Computed values

Within PBEsol, AgAuI2 (I4/mcm) is found to have a volume of 26.0 A^3/atom.
Within rev-vdW-DF2, HfPdSi (F-43m) is found to have a volume of 18.5 A^3/atom. Experimentally, HfPdSi (Pnma) has a volume of 16.05 Å³/atom (diffraction).